BiMnO(PO4) (P21/c): theory against experiment

Volume. Measurements give 13.35 Å³/atom (diffraction). Calculations give 13.48 Å³/atom with r2SCAN+U.